Calculated properties

InAs (indium arsenide), at 4.5 GPa by DFT (PBE) => compression modulus 69 GPa; vs measured: InAs (F-43m) at ambient pressure: bulk modulus = 58 GPa
wurtzite AlN (P63mc), at 20 GPa by DFT-LDA => Hill shear modulus 121.7 GPa, isotropic Young's modulus in the Voigt–Reuss–Hill (VRH) scheme 319.7 GPa, elastic stiffness constant C11 471.5 GPa, elastic stiffness constant C12 226.8 GPa, elastic stiffness constant C13 191.9 GPa; vs measured: AlN (P63mc) at ambient pressure: shear modulus = 135 GPa (isotropic average of measured elastic constants), Young's modulus = 320 GPa (ceramic), C12 = 149 GPa, C13 = 99 GPa; AlN (wurtzite, P63mc) at ambient pressure: C11 = 410 GPa (300 K)
Ti (Fm-3m) by AM05 => near-Fermi-level density of states (DOS, window half-width ≈ 0.4 eV) 1.633 states/eV per atom, Drude plasma energy ħω_p averaged over directions 5.954 eV, direction-averaged ρλ 5.354 10⁻¹⁶ Ω m²; vs measured: Ti (P63/mmc): plasma energy = 2.52 eV (Drude fit by eye to infrared optical constants)
rutile magnesium fluoride by DFT (PBE) => directionally averaged hole effective mass (harmonic mean) 3.140 m₀
cubic Ca3AsCl3 (Pm-3m), on the lattice of Ca3PCl3 by DFT (PBEsol) => ν (Hill average) 0.245, aggregate compressional wave velocity VP 5.534 km/s, S-wave velocity of the polycrystalline material 3.215 km/s, Debye temperature ΘD from the average sound velocity 361.2 K
tetragonal TiMoN (I-4m2) by DFT (PBE) => near-Fermi-level density of states (DOS, window half-width ≈ 0.2 eV) 0.551 states/eV per atom
tetragonal AgAuI2 (I4/mcm) by DFT-LDA => lowest zone-center optical phonon frequency (negative if imaginary) -82.45 cm-1
cubic Ti3InGe (Pm-3m) by PET-OMAD-S (machine-learned potential) (remark: without LO-TO splitting) => maximum zone-center phonon frequency (no LO-TO splitting) 477 cm-1
trigonal HfTaC (P3m1) by DFT (PBEsol) => resistivity–mean free path product in the basal plane 8.401 10⁻¹⁶ Ω m², ρλ along the c-axis 8.404 10⁻¹⁶ Ω m²
delafossite silver indium oxide by revPBE => calculated direct gap Eg,dir 1.169 eV; vs measured: smallest direct gap = 3.0 eV (3-layer polytype, powder, diffuse reflectance)
antifluorite rubidium sulfide (Fm-3m), +2.4% biaxial strain in the (110) plane by PET-OMat-S (machine-learned potential) => atomic volume 41.2 Å³ per atom; vs measured: unstrained Rb2S (Fm-3m): volume = 37.31 Å³/atom (diffraction)
ScOs2 (P63/mmc) by DFT (PBEsol) => compression modulus 259 GPa